{"compound": "rhombohedral arsenic", "experiment": "bulk modulus 41.2 GPa (single crystal, single-crystal X-ray diffraction in helium at room temperature)", "method": "PET-OMAD-S+D3(BJ) (machine-learned potential)", "bulk modulus [GPa]": 71}
{"compound": "VCoSi", "space_group": "F-43m", "method": "MACE-MPA-0 (machine-learned potential)", "bulk modulus [GPa]": 193}
{"compound": "Li2Sr2CTe", "space_group": "Pmn21", "method": "MACE-MPA-0 (machine-learned potential)", "remark": "doubtful: it relaxed to a cell whose proportions differ from the given one's by over 8%", "bulk modulus [GPa]": 30}
{"compound": "Zn4Sn2SiGeN8", "space_group": "P1", "method": "PET-MAD-S 1.6 (machine-learned potential)", "bulk modulus [GPa]": 166}
{"compound": "Ag4Br3Cl", "space_group": "P-43m", "method": "r2SCAN meta-GGA", "bulk modulus [GPa]": 33}
{"compound": "In2Al3P5", "space_group": "Imm2", "method": "DFT (PBEsol)", "bulk modulus [GPa]": 78}
{"compound": "SrBiSbO6", "space_group": "P312", "method": "DFT (PBEsol)", "bulk modulus [GPa]": 87}
{"compound": "Mg2Ga3AlO8", "space_group": "Cm", "method": "SevenNet-0 (machine-learned potential)", "bulk modulus [GPa]": 164}
{"compound": "InGaAlAs3", "space_group": "Imm2", "method": "PET-OMat-S (machine-learned potential)", "bulk modulus [GPa]": 57}
{"compound": "HfZr3N4", "space_group": "Pm-3m", "method": "DFT (PBE)", "bulk modulus [GPa]": 256}
{"compound": "BaSrHf2O6", "space_group": "Fm-3m", "method": "DFT (PBE)", "bulk modulus [GPa]": 162}
{"compound": "Sn3SiC4", "space_group": "P-43m", "method": "DFT (PBEsol)", "bulk modulus [GPa]": 154}
{"compound": "Pb5SSe4", "space_group": "Immm", "method": "SevenNet-l3i5 (machine-learned potential)", "bulk modulus [GPa]": 47}
{"compound": "NbWC", "space_group": "P3m1", "method": "DFT (PBEsol)", "bulk modulus [GPa]": 283}
{"compound": "Hf4PtCd", "space_group": "C2/m", "method": "PET-OMat-S (machine-learned potential)", "bulk modulus [GPa]": 125}
{"compound": "Ti2WSi2Ge4", "space_group": "C2", "method": "PET-OMAD-S (machine-learned potential)", "bulk modulus [GPa]": 147}
{"compound": "CsRbCd2Br6", "space_group": "Fm-3m", "method": "AM05", "bulk modulus [GPa]": 25}
{"compound": "SnSiO4", "space_group": "Cc", "method": "SevenNet-l3i5 (machine-learned potential)", "bulk modulus [GPa]": 19}
{"compound": "Cd2MgZnSn4O12", "space_group": "R3", "method": "MACE-MPA-0 (machine-learned potential)", "bulk modulus [GPa]": 134}
{"compound": "TiWAl6", "space_group": "C2/m", "method": "MACE-MPA-0 (machine-learned potential)", "bulk modulus [GPa]": 148}
{"compound": "Ag6LiInS4", "space_group": "I222", "method": "PET-OMat-S (machine-learned potential)", "remark": "doubtful: it relaxed to a cell whose proportions differ from the given one's by over 8%", "bulk modulus [GPa]": 31}
{"compound": "TaFe", "space_group": "Pm-3m", "method": "PET-OMat-S (machine-learned potential)", "bulk modulus [GPa]": 207}
{"compound": "YSiGeTaO8", "space_group": "I-4", "method": "DFT (PBEsol)", "bulk modulus [GPa]": 218}
{"compound": "FeCoPt2", "space_group": "Cmmm", "method": "EAM (force field)", "bulk modulus [GPa]": 224}
{"compound": "Hf2WTiC4", "space_group": "C2/m", "method": "MACE-MPA-0 (machine-learned potential)", "bulk modulus [GPa]": 311}
{"compound": "TiNb2Co4Al5", "space_group": "Pm", "method": "SevenNet-0 (machine-learned potential)", "bulk modulus [GPa]": 152}
{"compound": "CdHgSTe", "space_group": "P3m1", "method": "Stillinger-Weber (force field)", "bulk modulus [GPa]": 51}
{"compound": "gallium antimonide", "experiment": "bulk modulus 57 GPa (zincblende)", "method": "SevenNet-l3i5 (machine-learned potential)", "bulk modulus [GPa]": 25}
{"compound": "Mo4W2C3Si3", "space_group": "P321", "method": "SevenNet-0 (machine-learned potential)", "bulk modulus [GPa]": 247}
{"compound": "WMoSi4", "space_group": "C2/m", "method": "SevenNet-0 (machine-learned potential)", "bulk modulus [GPa]": 213}
{"compound": "ScIn3N4", "space_group": "Pm-3m", "method": "PET-OMAD-S (machine-learned potential)", "bulk modulus [GPa]": 183}
{"compound": "CoPtNi", "space_group": "P3m1", "method": "EAM (force field)", "bulk modulus [GPa]": 187}